Calculations on Hf24ZrSi7O64 (#111) with r²SCAN yield a calculated electronic band gap of 5.05 eV.
Calculations on CuBS2 (P41212) with r²SCAN yield a calculated electronic band gap of 1.94 eV. Measurements on CuBS2 (I-42d) find a band gap of 3.61 eV (powder, UV-Vis diffuse reflectance).
With r²SCAN, we obtain for Zr4PdCuGe4P2S2 (#139) a calculated electronic band gap of 0.00 eV.
Calculations on FeW4(N3)23NBr (#1) with HSE yield a calculated electronic band gap of 1.77 eV.
Calculations on LiMgAlO3 (lithium magnesium aluminum oxide) (#151) with DD-RSH-CAM yield a calculated electronic band gap of 9.09 eV.
With HSE, we obtain for Mg2CdZn2S5 (magnesium cadmium zinc sulfide) (#119) a calculated electronic band gap of 3.39 eV.
Calculations on Hg2Zn2Sn3GeP8 (#81) with r²SCAN+rVV10 yield a calculated electronic band gap of 0.81 eV.
Calculations on AgCuZnGeS4 (#82) with HSE yield a calculated electronic band gap of 2.08 eV.
With HSE, we obtain for NaCa12Sn4SbTe18 (Cm) a calculated electronic band gap of 0.76 eV.
With r²SCAN, we obtain for Ge2Ru3O10 (#113) a calculated electronic band gap of 0.24 eV.
With r²SCANh, we obtain for CdGa24PbAs26 (cadmium gallium lead arsenide) (#146) a calculated electronic band gap of 1.06 eV.
With r²SCAN, we obtain for the Ca-In-Pb compound Ca5In2Pb13 (#83) a calculated electronic band gap of 0.00 eV.
With HSE, we obtain for Ca2ZnSb2 (calcium zinc antimonide) (#122) a calculated electronic band gap of 0.56 eV.
With HSE, we obtain for K3InAs2 (potassium indium arsenide) (#72) a calculated electronic band gap of 1.29 eV.
Calculations on LuAgSe2 (lutetium silver selenide) (#62) with HSE yield a calculated electronic band gap of 2.58 eV.
Calculations on Na18MnV5Cl36 (P-1) with HSE yield a calculated electronic band gap of 1.86 eV.
Calculations on ScTa2C3 (scandium tantalum carbide) (#164) with r²SCAN yield a calculated electronic band gap of 0.00 eV.
With r²SCAN, we obtain for the Li-Ni-Al compound Li2Ni2Al3 (#139) a calculated electronic band gap of 0.00 eV.
Calculations on Cu2Zn5BeAl2Se4S6 (#5) with HSE yield a calculated electronic band gap of 2.82 eV.
Calculations on AlSi29C29N (P31m) with r²SCAN yield a calculated electronic band gap of 2.10 eV.
With HSE, we obtain for SrNd2O4 (strontium neodymium oxide) (#62) (remark: 4f levels left out) a calculated electronic band gap of 4.75 eV.
Calculations on NaBC (P63/mmc) with GW (G₀W₀@r²SCAN) yield a calculated electronic band gap of 1.97 eV.
With r²SCAN+rVV10, we obtain for Cs2ZnGeTe4 (#121) a calculated electronic band gap of 0.87 eV.
With G0W0 with spin-orbit coupling, we obtain for Ca7Bi2S10 (P-1) a calculated electronic band gap of 2.54 eV.
Calculations on CrO(PO4) (Pnma) with HSE yield a calculated electronic band gap of 3.22 eV.
With HSE, we obtain for LiAgSiS3 (#14) a calculated electronic band gap of 3.84 eV.
With r²SCAN+rVV10, we obtain for KNaSr3Ir8Si8 (#107) a calculated electronic band gap of 0.00 eV.
Calculations on K2C6ON8 (#70) with r²SCAN yield a calculated electronic band gap of 2.39 eV.
With GW (G₀W₀@r²SCAN), we obtain for Mg3Sc6Hf2Te16 (magnesium scandium hafnium telluride) (#164) (start: r²SCAN) a calculated electronic band gap of 1.54 eV.
Calculations on CsLa3Hf4Sb2Te2O24 (#147) with HSE yield a calculated electronic band gap of 4.93 eV.
Calculations on BaY2Te4 (barium yttrium telluride) (#62) with HSEsol yield a calculated electronic band gap of 1.28 eV.
Calculations on RuTeSe (#198) with HSE yield a calculated electronic band gap of 1.16 eV.